Q: What does HSE06 give for LaLuO3 (P2/m) (1 + 1 superlattice)?
A: The hole conductivity effective mass (directional harmonic mean) is 1.682 m₀.

Task: estimate the EV93 result for Cr3Mo3Ge2 (R-3) (2 + 2 superlattice).
Answer: electronic DOS in a window of about ±0.4 eV centered on the Fermi energy 0.680 states/eV per atom

Q: What does HSE06 give for Al1 Ga1 Mg1 Se4 (P222, No. 16) (SL with (m, n) = (1, 1))?
A: The enthalpy of formation is -1.0 eV/atom.

Task: estimate the AM05 result for C2 Mg2 Mo2 Ti1 Zr1 (P3m1, No. 156) (SL with (m, n) = (2, 2)) (remark: doubtful: it includes the strain energy of another functional's geometry).
Answer: enthalpy of formation -0.3 eV/atom

Q: What does HSE06 give for Fe6SiGe (P-4m2) (2 + 2 superlattice)?
A: The total magnetic moment per atom is 2.1 Bohr magnetons per atom.

Task: estimate the r2SCAN+D3(BJ)-ATM result for Ca6 Ge1 O2 Si1 (P4/mmm, No. 123) (SL with (m, n) = (1, 1)).
Answer: mean atomic volume 20 Å3/atom

Task: estimate the PBEsol+DMFT result for Ge1 Mn1 Mo1 Ta1 (F-43m, No. 216).
Answer: maximum long-time d-shell magnetic moment in the paramagnetic phase 1.391 μB, largest equal-time local magnetic moment of any d shell 2.344 μB and effective mass enhancement 2.158

Task: estimate the r2SCAN+rVV10 result for Cr4 In1 (I4/m, No. 87) (remark: not the ground state; doubtful).
Answer: reflectance (589 nm) 62.91 %, index of refraction n for 589 nm light 5.103, imaginary part of the refractive index at 589 nm 4.218, index of refraction n for 193 nm light 1.705 and imaginary part of the refractive index at 193 nm 2.159

Q: What does PBEsol give for Cu4 Rh1 Ti1 (F-43m, No. 216)?
A: The Hill shear modulus is 70.27 GPa, the E_Hill is 187.6 GPa, the C11 is 300.8 GPa, the C12 is 133.6 GPa, the C44 is 62.56 GPa and the Poisson's ratio (Hill) is 0.335.

Q: What does WC give for Nb2 Pd1 (I4/mcm, No. 140)?
A: The electronic DOS in a window of about ±0.4 eV centered on the Fermi energy is 1.051 states/eV per atom.

Task: estimate the PBEsol result for D022 NbPd3 (I4/mmm).
Answer: mean atomic volume 15 Å3/atom
Experiment gives NbPd3 (I4/mmm) a volume of 15.01 Å³/atom (diffraction).

Task: estimate the vdW-DF-cx result for Co1 Zn3 (I4/mmm, No. 139).
Answer: electronic DOS in a window of about ±0.4 eV centered on the Fermi energy 0.647 states/eV per atom

Q: What does r2SCAN give for ordered Sr1.5Ca1.5Zn (Pmma, No. 51) (SL with (m, n) = (2, 2))?
A: The electronic DOS in a window of about ±0.4 eV centered on the Fermi energy is 0.937 states/eV per atom.

Task: estimate the HSE06 result for Al1 B4 Ti1 (P6/mmm, No. 191) (SL with (m, n) = (2, 2)).
Answer: calculated band gap 0.0 eV

Task: estimate the mBJ result for K2ScInO4 (P-3m1) (1 + 1 superlattice) (remark: doubtful).
Answer: hole conductivity effective mass (directional harmonic mean) 1.691 m₀

Task: estimate the HSE06+BSE result for Sr2H2O2ClBr (P3m1).
Answer: reflectance (589 nm) 8.602 % and index of refraction n for 589 nm light 1.830